Q: What does PBE+U give for EuAg2O2 in I41/amd?
A: The ΔHf is -1.42 eV/atom.

Q: What does HSE06@PBE give for potassium hexafluorostannate(IV) (K2SnF6) in Fm-3m?
A: The computed bandgap is 7.93 eV.

Task: estimate the HSE06@PBE result for demicheleite-(I) (bismuth sulfide iodide) (uniaxial [100] strain of -3%).
Answer: computed bandgap 2.47 eV
In the lab, unstrained BiSI (Pnma) shows an optical gap of 1.58 eV (light polarised E perpendicular to c).

Q: What does r²SCAN give for Cu4InGa3O8 in P-3m1?
A: The me* is 0.56 m0.

Q: What does MS2 give for indium(I) oxide (In2O) in Pn-3m?
A: The computed bandgap is 0.00 eV.

Q: What does SevenNet-0+D3(BJ) (machine-learned potential) give for ordered Hf0.25Zr0.75S2 in I-42m?
A: The elastic modulus C44 is 5.20 GPa.

Task: estimate the r²SCAN result for Li2CuW2O8 in P-1 (uniaxial [100] strain of +3%) (remark: doubtful).
Answer: me* 1.30 m0

Task: estimate the bond-order (force field) result for hexagonal zinc telluride in P63mc.
Answer: shear modulus (VRH average) 21.46 GPa, modulus of elasticity (Hill average) 57.41 GPa, elastic modulus C11 87.88 GPa, elastic modulus C12 45.99 GPa, elastic modulus C13 41.01 GPa and elastic modulus C33 97.66 GPa
When ZnTe (F-43m) is measured, the shear modulus is 23.5 GPa and the Young's modulus is 60 GPa (polycrystal, 298 K).

Q: What does MACE-MPA-0 (machine-learned potential) give for Hf2ZrSe6 in Immm (remark: doubtful: it relaxed to a cell whose proportions differ from the given one's by over 8%)?
A: The ΔHf is -1.01 eV/atom.

Task: estimate the PBE+D3(BJ) result for arsenic(V) fluoride (AsF5) in I4/m ((001) in-plane biaxial strain of -0.8%) (remark: doubtful).
Answer: volume per atom 13.5 A^3/atom
Experiment gives unstrained AsF5 (P63/mmc) a volume of 15.42 Å³/atom (diffraction).

Task: estimate the GGA-PBEsol result for Ti3MoSi3Ge in Pmm2 ((100) in-plane biaxial strain of +2.4%) (remark: doubtful).
Answer: total energy per atom referenced to zero strain 8.909 meV per atom

Q: What does PET-OMat-S (machine-learned potential) give for ordered InTe0.5S0.5 in Ama2?
A: The maximum zone-centre vibrational frequency of the computational cell is 284.2 cm⁻¹ and the total energy with respect to the Fmmm-ordered phase is 0.154 meV per atom.

Q: What does GGA-PBEsol give for SrMgS2 in P4/mmm?
A: The elastic modulus C13 is 24.46 GPa, the elastic modulus C33 is 135.3 GPa, the elastic modulus C44 is 30.45 GPa, the Poisson's ratio (Hill) is 0.238, the longitudinal sound velocity vl (polycrystalline) is 5.925 km/s and the polycrystalline transverse sound velocity is 3.474 km/s.

Task: estimate the HSEsol result for manganese dibromide (MnBr2) in C2/m ((001) in-plane biaxial strain of -0.8%).
Answer: computed bandgap 4.22 eV
When MnBr2 (P-3m1) is measured, the band gap is 4.4 eV (film, 1 layer, 1.7 K, scanning tunnelling spectroscopy).

Q: What does PET-MAD-S 1.6 (machine-learned potential) give for ordered Sn0.5Ge2.5N4 in Pm ((001) in-plane biaxial strain of -1.2%)?
A: The volume per atom is 12.8 A^3/atom.

Task: estimate the HSE06@PBE result for cubic BZO in Pm-3m (keeping the PbZrO3 lattice).
Answer: computed minimum direct band gap 5.334 eV
As measured, unstrained BaZrO3 (cubic perovskite, Pm-3m) has a smallest direct gap of 5.3 eV (Gamma-Gamma).

Q: What does DFT-LDA give for ordered Ta0.5Nb0.5C in R-3m ((0001) in-plane biaxial strain of +0.75%)?
A: The volume per atom is 10.8 A^3/atom.

Q: What does r²SCAN give for Ga5AlP3Sb3 in R3?
A: The DOS near EF (about ±0.4 eV) is 0.039 states/eV per atom.

Task: estimate the GGA-PBEsol result for Ba2AlNbO6 in P4/mmm (remark: doubtful: it includes the strain energy of another functional's geometry).
Answer: ΔHf -2.98 eV/atom

Task: estimate the PBE+D3(BJ) result for TlGaSeTe in P-6m2 (-2.25% strain along the [1-100] axis, no transverse cell relaxation).
Answer: total energy per atom referenced to zero strain 2.645 meV per atom and uniaxial tensile stress (negative in compression) -1.007 GPa

Q: What does GGA-PBE give for Mn6InSb in P-6m2 (FM)?
A: The a-axis lattice constant is 5.447 angstrom, the unit-cell parameter c is 4.309 angstrom, the crystal density is 8.491 g/cm3 and the mean nearest-neighbour (NN) spacing is 2.533 angstrom.

Task: estimate the PBE+D3(BJ) result for gamma-indium(II) selenide in R3m.
Answer: compression modulus 27 GPa
Experimentally, InSe (R3m) has a bulk modulus of 24 GPa (3-layer polytype, single crystal, single-crystal X-ray diffraction under pressure).

Task: estimate the DFT-LDA result for Fe4Co in R-3m (under biaxial strain of -3.6% in the (0001) plane, other dimensions fixed) (remark: doubtful).
Answer: computed bandgap 0.00 eV

Task: estimate the r²SCAN result for PtTe in R-3m (remark: doubtful: it includes the strain energy of another functional's geometry).
Answer: ΔHf -0.40 eV/atom

Q: What does WC give for B2 NiMn?
A: The total magnetic moment per atom is 2.16 μ_B/atom.

Q: What does GGA-PBE give for Li3NiC4 in Immm?
A: The volume per atom is 10.3 A^3/atom.

Q: What does PET-OMAD-S (machine-learned potential) give for Hf4Ti3N7 in C2/m (uniaxial [010] strain of +1%)?
A: The volume per atom is 10.6 A^3/atom.

Task: estimate the DFT-LDA result for ZnAg3 in Cmmm (remark: without LO-TO splitting).
Answer: highest-frequency Γ mode without LO–TO splitting 214 cm⁻¹

Task: estimate the GGA-PBE result for LiAuCl2 in P3m1 (remark: doubtful).
Answer: average ε∞ 3.782

Q: What does GGA-PBEsol give for an atomically thin sheet of ordered W0.5Mo0.5S2 (uniaxial strain of +1% in the sheet plane, transverse to the shortest primitive vector)?
A: The total energy per atom referenced to zero strain is 1.122 meV per atom and the uniaxial stress as force per unit width (positive for tension) is 1.362 N/m.

Q: What does GGA-PBEsol give for BaSrRu2O6 in P4/mmm (remark: doubtful)?
A: The DOS near EF (about ±0.2 eV) is 0.519 states/eV per atom and the maximum local spin moment is 1.160 μB.

Task: estimate the GGA-PBE result for rubidium graphite (RbC8) in P6/mmm.
Answer: volume per atom 13.6 A^3/atom